v2-sregTM gives In$_3$BP$_4$ (space group Imm2) ((001)-plane biaxial strain: +2.4%) a density of states within about 0.2 eV of the Fermi level of 0.054 states/eV per atom.
HSE06 gives Ti$_3$Si$_5$Ge (space group C2) (-0.75% uniaxial strain parallel to [100]) a density of states within about 0.2 eV of the Fermi level of 0.322 states/eV per atom, an energy relative to the unstrained cell of 0.823 meV/atom and a uniaxial stress, positive in tension of -2.501 GPa.
LDA (VWN) predicts that Fe$_3$Ta$_2$Zr (space group P4/mmm) ((001)-plane biaxial strain: +2.4%) has a density of states within about 0.2 eV of the Fermi level of 0.863 states/eV per atom, a spin polarisation near the Fermi level of 60.36 % and a largest spin moment on one atom of 0.846 μB.
PBEsol predicts that Pt$_5$Cr (space group P4/mmm) ((001)-plane biaxial strain: +1%) has a density of states within about 0.2 eV of the Fermi level of 1.281 states/eV per atom, a spin polarisation near the Fermi level of 5.71 %, a magnetocrystalline anisotropy per volume (positive for an easy axis) of 0.145 MJ/m³, an orbital moment of the most magnetic element of 0.014 μB, an energy relative to the unstrained cell of 3.411 meV/atom and a mean in-plane stress, positive in tension of 3.736 GPa.
PBEsol gives Zr2TiCN2 (space group P3m1) (+2.4% shear strain between [0001] and [1-100]) a density of states within about 0.2 eV of the Fermi level of 0.321 states/eV per atom, an energy relative to the unstrained cell of 3.992 meV/atom and a shear stress of 4.644 GPa.
PBEsol predicts that NiFeCo$_2$S$_6$ (space group R3) has a density of states within about 0.2 eV of the Fermi level of 0.449 states/eV per atom.
HSE06 gives Zn$_2$Co$_3$B$_2$ (space group Cmmm) (remark: doubtful: the cell isn't fully relaxed) a density of states within about 0.2 eV of the Fermi level of 0.161 states/eV per atom, a spin polarisation near the Fermi level of 22.70 % and a largest spin moment on one atom of 1.863 μB.
r2SCAN predicts that NiCoRu$_2$Si$_4$ (space group Cmmm) (remark: doubtful: the average over energy may be far from the value at the Fermi level itself, and can even change the other way) has a density of states within about 0.2 eV of the Fermi level of 0.582 states/eV per atom.
vdW-DF3-opt2 gives gamma-Nb$_4$N$_3$ (space group I4/mmm) (applied [001]–[100] shear of +6.75%) a density of states within about 0.2 eV of the Fermi level of 0.379 states/eV per atom.
r2SCAN gives Pt3Ag5 (space group Cmmm) a density of states within about 0.2 eV of the Fermi level of 0.424 states/eV per atom.
WC predicts that L10 PtCo ((001)-plane biaxial strain: -0.75%) has a density of states within about 0.2 eV of the Fermi level of 1.046 states/eV per atom, a mean Fermi velocity of 3.983 10⁵ m/s, a spin polarisation near the Fermi level of -60.88 % and a largest spin moment on one atom of 1.796 μB. In the lab, PtCo (P4/mmm) shows an ordered moment of 1.7 μB (for Co, on a powder).
r²SCAN-L predicts that W2Nb3Ni (space group Pmmm) (on the lattice of W2Mo3Ni) has a density of states within about 0.2 eV of the Fermi level of 0.875 states/eV per atom.